DFT results

- tungsten hemicarbide (W$_2$C) [P$\bar{3}$1m]: DFT (r2SCAN) rigidity modulus 176 GPa, Young's modulus E 454 GPa [experiment: Young's modulus = 444 GPa (polycrystal, extrapolated to zero porosity from the density dependence)]
- WMo8 [I4/mmm]: DFT (r2SCAN) rigidity modulus 131 GPa, Young's modulus E 339 GPa
- Ca$_3$O$_7$Zr$_2$ [Cmc2$_1$]: DFT (r2SCAN) rigidity modulus 74 GPa, Young's modulus E 189 GPa
- Au1 Nd3 O1 [Cmcm, No. 63]: DFT (r2SCAN) rigidity modulus 32 GPa, Young's modulus E 83 GPa
- Ag$_2$AlBS$_4$ [I$\bar{4}$]: DFT (r2SCAN) rigidity modulus 23 GPa, Young's modulus E 64 GPa
- Cu$_{17}$Sc$_2$ [P6$_3$/mmc]: DFT (r2SCAN) rigidity modulus 48 GPa, Young's modulus E 129 GPa
- manganese(II) chromate (MnCrO$_4$) [Cmcm]: r2SCAN+U rigidity modulus 40 GPa, Young's modulus E 98 GPa
- Hg$_3$La$_2$Sn$_3$ [Pmmm]: r2SCAN+rVV10 rigidity modulus 25 GPa, Young's modulus E 67 GPa
- B$_2$Mn$_2$Si [Cmmm]: DFT (r2SCAN) rigidity modulus 128 GPa, Young's modulus E 309 GPa
- barium metaniobate (BaNb$_2$O$_6$) [C222$_1$]: DFT (r2SCAN) rigidity modulus 59 GPa, Young's modulus E 148 GPa
- Co$_3$Ir [Pm$\bar{3}$m]: DFT (r2SCAN) rigidity modulus 107 GPa, Young's modulus E 278 GPa
- Tl2TiF6 [P-3m1]: DFT (r2SCAN) rigidity modulus 11 GPa, Young's modulus E 31 GPa
- Ce$_3$O$_{14}$Th$_4$ [C2/m]: DFT (r2SCAN) rigidity modulus 85 GPa, Young's modulus E 222 GPa
- Fe2Pt5 [C2/c]: DFT (r2SCAN) rigidity modulus 68 GPa, Young's modulus E 185 GPa
- AgCuHgSnTe4 [I-4]: r2SCAN+rVV10 rigidity modulus 16 GPa, Young's modulus E 43 GPa
- Fe2C [Pnnm]: DFT (r2SCAN) rigidity modulus 107 GPa, Young's modulus E 279 GPa
- InMn$_2$Pd$_4$Sb [R$\bar{3}$m]: DFT (r2SCAN) rigidity modulus 29 GPa, Young's modulus E 82 GPa
- LiCu3Ge [P21/m]: DFT (r2SCAN) rigidity modulus 43 GPa, Young's modulus E 114 GPa
- Ga$_4$O$_9$Sr$_3$ [P$\bar{1}$]: DFT (r2SCAN) rigidity modulus 32 GPa, Young's modulus E 84 GPa
- N$_4$Ti$_3$W [Pm$\bar{3}$m]: DFT (r2SCAN) rigidity modulus 173 GPa, Young's modulus E 441 GPa
- Cl$_2$NbSSe [C2/m]: r2SCAN+rVV10 rigidity modulus 17 GPa, Young's modulus E 44 GPa
- Fe$_4$Mn$_3$O$_{24}$P$_6$ [P$\bar{1}$]: r2SCAN+U rigidity modulus 54.5 GPa, Young's modulus E 142 GPa
- RuTi$_3$ [Immm]: DFT (r2SCAN) rigidity modulus 81 GPa, Young's modulus E 207 GPa
- weberite-type O$_7$Sm$_3$Ta [C222$_1$]: r2SCAN+rVV10 rigidity modulus 83 GPa, Young's modulus E 209 GPa
- rock-salt ZrN [Fm-3m]: DFT (r2SCAN) rigidity modulus 156.7 GPa, Young's modulus E 392 GPa [experiment: shear modulus = 157 GPa (cubic rocksalt), Young's modulus = 500 GPa (cubic)]
- alpha-trisilicon tetranitride [P31c]: r2SCAN+rVV10 rigidity modulus 144 GPa, Young's modulus E 360 GPa [experiment: Young's modulus = 320 GPa (α, ceramic); Si3N4 (β, P63/m): shear modulus = 122 GPa (ceramic, hot-pressed, directional average)]
- Au$_3$Ta [P4/nmm]: DFT (r2SCAN) rigidity modulus 23 GPa, Young's modulus E 66 GPa
- AsCa$_5$Ni$_2$ [I4/mcm]: DFT (r2SCAN) rigidity modulus 22 GPa, Young's modulus E 56 GPa
- Si5Te6 [R-3m]: r2SCAN+D4 rigidity modulus 23 GPa, Young's modulus E 58 GPa
- Bi$_3$MnPd$_{12}$ [P4/mmm]: DFT (r2SCAN) rigidity modulus 46 GPa, Young's modulus E 126 GPa
- RuIr2Te6 [C2/m]: DFT (r2SCAN) rigidity modulus 58 GPa, Young's modulus E 146 GPa
- MnNa$_2$O$_3$ [C2/m]: r2SCAN+U rigidity modulus 77 GPa, Young's modulus E 189 GPa